DFT results

Q: What does RPA@r2SCAN give for HfPt (space group P4/nmm)?
A: The formation energy per atom is -0.9 eV/atom.
As measured, HfPt (Cmcm) has a formation enthalpy of -226 kJ/mol (experimental value quoted from Gachon et al.).

Q: What does DFT-LDA give for CMgY3 (space group Pm-3m)?
A: The formation energy per atom is -0.2 eV/atom.

Q: What does WC give for CdMgN2Rh2 (space group P4/mmm)?
A: The formation energy per atom is -0.1 eV/atom.

Q: What does PET-OMAD-S (machine-learned potential) give for CsI3Rb2 (space group P-3m1)?
A: The formation energy per atom is -1.6 eV/atom.

Task: estimate the r2SCAN+rVV10 result for Nb2PtNi (space group I4/mmm).
Answer: formation energy per atom -0.4 eV/atom

Task: estimate the AM05 result for As5GaSb4 (space group Cm) (remark: doubtful: it includes the strain energy of another functional's geometry).
Answer: formation energy per atom 0.0 eV/atom

Task: estimate the r2SCAN meta-GGA result for AlS3Si (space group P-31m).
Answer: formation energy per atom -0.9 eV/atom

Q: What does HSE06 hybrid DFT give for CuIn2SnSr (space group I4mm) (remark: doubtful: it includes the strain energy of another functional's geometry)?
A: The formation energy per atom is -0.4 eV/atom.

Task: estimate the HSE06 hybrid DFT result for HfS2SnTe2 (space group P3m1) (remark: doubtful: it includes the strain energy of another functional's geometry).
Answer: formation energy per atom -0.8 eV/atom

Q: What does AM05 give for As6BGa3In2 (space group Pmm2)?
A: The formation energy per atom is -0.1 eV/atom.

Task: estimate the optPBE-vdW result for CuIn3Mg3Ni2 (space group P-62m).
Answer: formation energy per atom -0.1 eV/atom

Q: What does MACE-MPA-0 (machine-learned potential) give for Rb2SnH6 (space group P-3m1)?
A: The formation energy per atom is 0.0 eV/atom.

Task: estimate the vdW-DF result for N4RuVZr2 (space group P3m1) (remark: doubtful: it includes the strain energy of another functional's geometry).
Answer: formation energy per atom -0.9 eV/atom

Q: What does GGA-PBEsol give for Cd2MgSe4Zn (space group Amm2)?
A: The formation energy per atom is -0.7 eV/atom.

Q: What does HSE06 hybrid DFT give for HfNbP2 (space group R3m)?
A: The formation energy per atom is -1.2 eV/atom.

Q: What does HSE06+D3(BJ) give for PdSe4Sn (space group C2/m)?
A: The formation energy per atom is -0.4 eV/atom.

Q: What does r2SCAN+SOC give for AcAg2ScSe4 (space group P2/m)?
A: The formation energy per atom is -1.3 eV/atom.

Q: What does PET-OMat-S (machine-learned potential) give for CNbSnTi (space group P-6m2)?
A: The formation energy per atom is -0.6 eV/atom.

Task: estimate the vdW-DF2 result for CsKMg2Sb2 (space group P4mm).
Answer: formation energy per atom -0.7 eV/atom

Task: estimate the r2SCAN meta-GGA result for O4PbSr3 (space group Pm-3m).
Answer: formation energy per atom -2.5 eV/atom

Task: estimate the PET-OMat-S+D3(BJ) (machine-learned potential) result for PtSiTi (space group F-43m).
Answer: formation energy per atom -0.9 eV/atom

Q: What does BEEF-vdW give for AgC2SnZr4 (space group P-6m2)?
A: The formation energy per atom is -0.6 eV/atom.

Task: estimate the GAM result for AlCa2O6Ta (space group Fm-3m).
Answer: formation energy per atom -2.5 eV/atom

Q: What does optB88-vdW give for Bi4CdSr4Zn (space group Cm)?
A: The formation energy per atom is -0.7 eV/atom.

Task: estimate the GGA-PBEsol result for BaCdO2 (space group P3121).
Answer: formation energy per atom -1.8 eV/atom

Task: estimate the GGA-PBEsol result for Ba3La4S9 (space group R3).
Answer: formation energy per atom -2.1 eV/atom

Task: estimate the optB88-vdW result for Lu2Sn (space group P63/mmc) (remark: doubtful: it includes the strain energy of another functional's geometry).
Answer: formation energy per atom -0.5 eV/atom

Q: What does HSE06 hybrid DFT give for HLiTe (space group Ama2)?
A: The formation energy per atom is -0.5 eV/atom.

Task: estimate the SevenNet-l3i5 (machine-learned potential) result for BaPtZn (space group P63/mmc).
Answer: formation energy per atom -0.6 eV/atom

Task: estimate the HSE06 hybrid DFT result for C15 HfV2.
Answer: formation energy per atom 0.1 eV/atom

Task: estimate the HSE06 hybrid DFT result for TiZr2Ru (space group I4/mmm) (remark: doubtful: it includes the strain energy of another functional's geometry).
Answer: formation energy per atom -0.4 eV/atom

Task: estimate the GGA-PBEsol result for Au2BaP2 (space group I4/mmm).
Answer: formation energy per atom -0.5 eV/atom